Calculated properties

| crystal | symmetry | system | method | remark | longitudinal speed of sound in a polycrystal [km/s] | transverse speed of sound in a polycrystal [km/s] | elastic Debye temperature [K] | measured |
|---|---|---|---|---|---|---|---|---|
| Co4CdZnO8 | F-43m, No. 216 | - | CHGNet 0.3.0 (machine-learned potential) | - | 5.052 | 2.103 | 324.1 | - |
| Sc4CN3 | Pm-3m, No. 221 | - | PET-MAD-S 1.6 (machine-learned potential) | - | 9.515 | 5.949 | 862.3 | - |
| GeSi11 | C2 | - | GFN1-xTB (tight binding) | - | 7.764 | 4.379 | 516.2 | - |
| rock-salt InN | Fm-3m, No. 225 | - | PBE | - | 5.907 | 3.407 | 478.4 | InN (P63mc): Debye temperature = 660 K (calorimetric, fit over narrow temperature range, heat capacity Debye fit) |
| CsCl-type ZnY | - | - | MACE-MPA-0 (machine-learned potential) | - | 4.191 | 2.360 | 275.4 | Debye temperature = 306.8 K (single crystal, from elastic constants, single-crystal elastic constants) |
| zinc-blende MgO | - | - | PET-OMat-S (machine-learned potential) | - | 8.212 | 4.396 | 633.5 | MgO (periclase, Fm-3m): longitudinal speed of sound = 9.7 km/s (298 K, isotropic aggregate (VRH)), transverse speed of sound = 5.997 km/s (polycrystal, 298 K, ultrasonic interferometry), Debye temperature = 936 K (298 K, from elastic constants, from room-temperature elastic moduli) |
| L12 Sn3La | - | - | PBE+D3 | - | 3.628 | 2.022 | 223.3 | Debye temperature = 205 K (calorimetric, experimental value quoted from Bucher et al.) |
| antifluorite SnMg2 | Fm-3m, No. 225 | - | PBEsol | - | 4.739 | 2.779 | 311.8 | Debye temperature = 340 K (from elastic constants, from measured elastic constants) |
| TiC | Fm-3m, No. 225 | on the lattice of TiN | PET-OMAD-S (machine-learned potential) | - | 9.514 | 5.626 | 883.0 | unstrained TiC (Fm-3m): longitudinal speed of sound = 10.12 km/s (ceramic, ultrasonic pulse-echo), transverse speed of sound = 6.1 km/s (ceramic, 96% dense, pulse-echo ultrasonic), Debye temperature = 940 K (from elastic constants) |
| rock-salt LaSe | Fm-3m | - | PET-OMAD-S (machine-learned potential) | - | 4.085 | 1.688 | 188.9 | Debye temperature = 231 K (NaCl type, calorimetric, from specific heat at helium temperatures) |
| W | Im-3m | - | GFN1-xTB (tight binding) | - | 5.117 | 2.776 | 358.1 | longitudinal speed of sound = 5.22 km/s (polycrystal, 295 K), transverse speed of sound = 2.9 km/s, Debye temperature = 400 K (low-temperature value) |
| β-HgS | F-43m, No. 216 | - | CHGNet 0.3.0 (machine-learned potential) | - | 3.297 | 1.393 | 156.4 | HgS (cinnabar, P3121): longitudinal speed of sound = 2.4 km/s, transverse speed of sound = 1.27 km/s; HgS (phase not stated): Debye temperature = 152 K (calorimetric, extrapolated to 0 K) |
| MnCo6O8 | Fm-3m, No. 225 | - | PET-OMat-S (machine-learned potential) | not the ground state | 6.312 | 3.280 | 500.5 | - |
| Ba2PbTiO6 | Fm-3m | - | SevenNet-l3i5 (machine-learned potential) | - | 5.830 | 3.300 | 445.6 | - |
| rock-salt CrN | - | - | LDA | not the ground state; doubtful | 8.481 | 4.186 | 698.6 | - |
| Cu3Au-type InMg3 | - | - | SevenNet-0 (machine-learned potential) | - | 3.727 | 1.434 | 170.6 | - |
| SrBr2 | Fm-3m, No. 225 | on the lattice of SrCl2 | MACE-MPA-0 (machine-learned potential) | - | 4.382 | 1.947 | 213.0 | - |
| antiperovskite PbSr3O | Pm-3m, No. 221 | - | LDA | - | 4.110 | 2.534 | 280.9 | - |
| B2 AlRu | - | on the lattice of RuSi | PET-OMat-S (machine-learned potential) | - | 7.106 | 3.792 | 541.2 | - |
| AlRhLi2 | F-43m, No. 216 | - | PET-MAD-S 1.6 (machine-learned potential) | - | 5.445 | 2.921 | 410.8 | - |
| AuCu3-type Ga3Sc | - | - | LDA | - | 4.863 | 2.715 | 356.3 | - |
| L12 FePt3 | Pm-3m, No. 221 | - | MACE-MPA-0 (machine-learned potential) | not the ground state | 4.624 | 2.365 | 320.2 | - |
| rock-salt SnSe | Fm-3m, No. 225 | - | vdW-DF-cx | - | 3.971 | 2.249 | 246.8 | SnSe (Pnma): transverse speed of sound = 1250 m/s, or 1.25 km/s (ultrasonic pulse echo); SnSe (orthorhombic, Pnma): Debye temperature = 210 K (80 K); SnSe (α, Pnma): longitudinal speed of sound = 2717 m/s |
| MnZn3 | Pm-3m, No. 221 | - | SevenNet-0 (machine-learned potential) | not the ground state | 3.592 | 1.579 | 221.2 | - |
| BiCoTi | F-43m, No. 216 | - | PET-OMat-S (machine-learned potential) | - | 4.602 | 2.466 | 311.2 | - |
| FeNb4S8 | F-43m, No. 216 | - | PET-OMat-S (machine-learned potential) | - | 4.740 | 1.865 | 233.4 | - |
| cubic ZrBaO3 | - | - | rigid-ion Morse (force field) | - | 7.170 | 4.096 | 552.2 | Debye temperature = 544 K (from elastic constants, ultrasonic pulse echo) |
| AlPtMo6 | Pm-3, No. 200 | - | EAM (force field) | - | 6.014 | 3.183 | 418.4 | - |
| HgSr | Pm-3m, No. 221 | - | SevenNet-l3i5 (machine-learned potential) | - | 2.582 | 1.440 | 149.6 | - |
| EuLi2 | Fd-3m, No. 227 | - | PET-OMat-S (machine-learned potential) | - | 2.689 | 1.294 | 142.0 | - |
| cubic perovskite BaLiH3 | - | - | PET-MAD-S 1.6 (machine-learned potential) | - | 4.869 | 3.304 | 460.0 | - |